Calculated properties

According to DFT (LDA), CuCrO2 delafossite (on the lattice of PdCrO2) has a maximum local spin moment of 2.738 μ_B. Experimentally, CuCrO2 (R-3m) has an ordered moment of 2.8 μB (for Cr, give or take 0.2, the largest moment of an elliptical helix, at 5 K, by neutron diffraction, on a single crystal). According to DFT (LDA), Hf3ZrO8 (space group P-42m) (-2% uniaxial strain along [001]) has an atomic volume of 10.4 Å³/atom. According to PET-OMAD-S+D3(BJ) (machine-learned potential), Ge3Si3N8 (space group Pm) has an atomic volume of 11.3 Å³/atom. At the DFT (LDA) level, halite (NaCl) (+2% uniaxial strain along [001], other dimensions held) (remark: doubtful; without LO-TO splitting) shows a highest-frequency Γ mode without LO–TO splitting of 201 cm⁻¹. In experiments on NaCl (Fm-3m), the highest zone-centre phonon is 164 cm⁻¹ (film, far-infrared transmission). According to DFT (PBE), PtNi2 (space group I4/mmm) (-0.8% uniaxial strain along [110]) has an atomic volume of 12.6 Å³/atom. According to DFT (PBEsol), Ge5Si3 (space group P3m1) (+0.8% uniaxial strain along [1-100]) has a mean transverse strain ε_trans of -0.156 %. According to DFT (PBE), Cu6InBi (space group Pmm2) has an atomic volume of 15.6 Å³/atom. According to DFT (PBE), Nd2Pt3Ni4In16 (space group Cmmm) has a ΔHf of -0.34 eV per atom. At the DFT (PBE) level, an isolated sheet of WTe2 (+2% biaxial strain in its plane) shows an electron work function of 4.46 eV. At the DFT (LDA) level, GaSc2BN4 (space group Pm) shows an effective mass of electrons of 0.76 m₀. According to DFT (PBEsol), β-MgPd3 (remark: doubtful) has a density ρ of 9.556 g cm⁻³. According to LAK, VCo2 (space group P-3m1) has a theoretical band gap of 0.00 eV. At the DFT (PBEsol) level, LT-TiPtGe (+1.6% biaxial strain in the (001) plane, other dimensions held) (remark: doubtful) shows an effective mass of electrons of 0.54 m₀. According to DFT (PBEsol), Hf2ZrTiO8 (space group Cmmm) (-2.4% biaxial strain in the (010) plane) has a wavenumber of the lowest-lying optical phonon at the Brillouin zone centre (negative if imaginary) of 69.94 cm⁻¹, a mean electronic dielectric constant ε∞ of 5.497 and a static refractive index n(0) averaged over directions of 2.345. According to PET-OMAD-S (machine-learned potential), GeBiInSe4 (space group I-4m2) (at 2 GPa) has an atomic volume of 24.8 Å³/atom. At the DFT (PBEsol) level, double perovskite Sr2CuTeO6 (+0.8% biaxial strain in the (001) plane) shows an atomic volume of 12.6 Å³/atom. Measurements on unstrained Sr2CuTeO6 (I4/m) find a volume of 12.49 Å³/atom (diffraction). At the DFT (PBEsol) level, M-YTaO4 (space group C2/c) shows a relative energy E_rel (reference: P-4m2 structure) of -190.3 meV per atom. At the HSE06@PBE level, NaBiO3 (space group C2/m) shows a theoretical Eg (direct) of 2.619 eV. According to RPBE, MoSiC2 (space group P-4m2) has a wavenumber of the lowest-lying optical phonon at the Brillouin zone centre (negative if imaginary) of 204.2 cm⁻¹. At the DFT (PBE) level, TaN (space group P63mc) shows a second-order elastic constant C13 of 205.4 GPa, a second-order elastic constant C33 of 518.8 GPa, a second-order elastic constant C44 of 52.22 GPa, a Hill-averaged Poisson ratio of 0.370, a longitudinal wave velocity of the polycrystalline aggregate of 5.272 km/s and a S-wave velocity of the polycrystalline material of 2.391 km/s. According to DFT (LDA), Cs2Pt (space group P63/mmc) has a theoretical band gap of 1.79 eV. According to vdW-DF-cx, Nb2CSi (space group R-3m) has a DOS near EF (about ±0.2 eV) of 0.644 states/eV per atom and an average band velocity magnitude at EF of 4.431 10⁵ m/s. At the DFT (PBEsol) level, WMoN2 (space group P3m1) (at 6 GPa) shows a unit-cell parameter a of 2.818 Å, a length of lattice vector c of 11.36 Å, a density ρ of 13.09 g cm⁻³, an avg. NN distance rNN of 2.136 Å, a shortest center-to-vertex distance in the W coordination polyhedron of 2.112 Å and a first-shell W bond distance (max.) of 2.215 Å. At the DFT (LDA) level, CeYCo4Si4 (space group C2/m) (+2% biaxial strain in the (001) plane, other dimensions held) shows an avg. NN distance rNN of 2.401 Å, a shortest center-to-vertex distance in the Si coordination polyhedron of 2.241 Å and a first-shell Si bond distance (max.) of 2.568 Å.